Computed values

At the rSCAN level, Pt3Al (space group Pm-3m) shows an E_f of -0.70 eV atom⁻¹. In the lab, Pt3Al (P4/mbm) shows a formation enthalpy of -280 kJ/mol, or -0.7255 eV/atom (quoted from the de Boer 1988 and Pretorius 1991 compilations).